With PBEsol, we obtain for ruthenium boride (RuB₂) (Pmmn) a volume of 8.8 Å³/atom. When it is measured, the volume is 8.97 Å³/atom (diffraction). With r2SCAN, we obtain for zinc indium tin oxide (ZnIn₂SnO₆) (R3) a formation energy of -1.77 eV/atom. Calculations on Y4Pt2GeAs (Pm) with r2SCAN yield a shear modulus of 46 GPa and a Young's modulus of 119 GPa. Calculations on AgPTe (Pnma) with r2SCAN yield a net magnetic moment of 0.00 μB/atom. With r2SCAN, we obtain for a neutral Co monovacancy (VCo) in intermetallic HoCo₄Ni (P6̄m2) (remark: 4f moments left out) a change of the net moment by a vacancy of -1.55 μB. Calculations on the (310) surface of Ti3Al7 (C2/m) with r2SCAN yield a surface energy of 1.75 J/m2. Calculations on MgGe4O9 (P321) with HSE06 yield a calculated least direct gap of 4.31 eV and a calculated band gap with spin-orbit coupling of 4.25 eV. With r2SCAN+rVV10, we obtain for zinc lead bismuth antimonide (ZnPbBiSb) (R3m) a volume of 33.8 Å³/atom. With r2SCAN, we obtain for a neutral S vacancy in SiAsS (P-1) (S-rich) a formation energy of 2.32 eV. Calculations on titanium niobium carbide (TiNb₂C₂) (C2/c) with r2SCAN yield a volume of 12.9 Å³/atom. Calculations on the (0001) surface plane of platinum tin telluride (Pt₂SnTe₃) (P3̄m1) with r2SCAN+rVV10 yield a work function of 4.21 eV. Calculations on Li₄P₂O₇ (P1̄) with r2SCAN yield a volume of 10.9 Å³/atom. As measured, Li4P2O7 (P21/c) has a volume of 10.96 Å³/atom (diffraction). With r2SCAN, we obtain for the (103) surface of BaLa2O2 (I4/mmm) a surface energy of 0.45 J/m2. Calculations on CaSb₂O₄ (C2/m) with r2SCAN+rVV10 yield a net magnetic moment of 0.00 μB/atom. Calculations on intermetallic Ti₆SnBi (Amm2) with r2SCAN yield a largest atomic moment of 1.14 μB, a magnetisation of 0.00 T, a size of the spin polarisation at Fermi level of 0.00 % and a lead of parallel spins over the best other order of -38 meV per magnetic atom. Calculations on NaInSe2 (I-42d) with r2SCAN+rVV10 yield a density of 4.18 g/cm³, an energy above competing phases of 41 meV/atom and a cohesive energy of 3.27 eV/atom. Calculations on Ruddlesden–Popper Sn₂Ba₃O₇ with DD-r2SCANH with spin-orbit coupling yield a calculated band gap of 4.66 eV. With r2SCAN+rVV10, we obtain for LiYGe (P-62m) a bulk modulus of 65 GPa. Calculations on Ti₁₆Ge₈Si₂₄C (P1) (no spin) with r2SCAN yield a volume of 14.2 Å³/atom. With r2SCAN, we obtain for bismuth nitride (BiN) (Fm3̄m) a volume of 16.7 Å³/atom. Calculations on MnFe2Co (I4/mmm) with r2SCAN yield a shear modulus of 86 GPa and a Young's modulus of 217 GPa. Calculations on a dilute Fe solute in HfZr2N (Cmc21) with LDA yield a heat of solution of Fe of 1.03 eV, a heat of solution of Fe at saturation of 1.67 eV and a change of volume by one atom of Fe of 8.7 Å³. Calculations on the (114) surface plane of intermetallic Mn₅Ga₂Al (I4/mmm) with r2SCAN yield a surface energy of 1.36 J/m2. Calculations on intermetallic Li₆PbBi (P4/mmm) with r2SCAN+rVV10 yield a bulk modulus of 29 GPa. Calculations on silver cadmium aluminum telluride (AgCd₂AlTe₄) (I4̄2m) with HSE06 yield a calculated least direct gap of 1.82 eV. Calculations on double perovskite RuNiNd₂O₆ with r2SCAN yield a bulk modulus of 184 GPa. With r2SCAN, we obtain for the (111̄) surface plane of lead molybdenum oxide (Pb₂MoO₅) (C2/m) an ionization energy of 5.26 eV. With r2SCAN, we obtain for 6H-perovskite Ir₂Ba₃LiO₉ a formation energy of -2.00 eV/atom. With r2SCAN, we obtain for barium strontium niobium oxide (BaSr₅Nb₃₆O₉₆) (C2) a net magnetic moment of 0.00 μB/atom. Calculations on SnSb₄Se₄ (P3̄m1) with r2SCAN+rVV10 yield a calculated band gap of 0.00 eV. With r2SCAN+rVV10, we obtain for AuHg₄Cu₈Si₃Te₈Se₈ (C2) a formation energy of -0.18 eV/atom. With r2SCAN, we obtain for yttrium sulfide (Y₄S₃) (Cmmm) a volume of 23.4 Å³/atom.